How well do first-principles methods describe Ag2Co3(P2O7)2 (P-1)?

Volume
- calculated, r2SCAN+U: 11.44 Å³/atom
- measured: 11.50 Å³/atom (diffraction)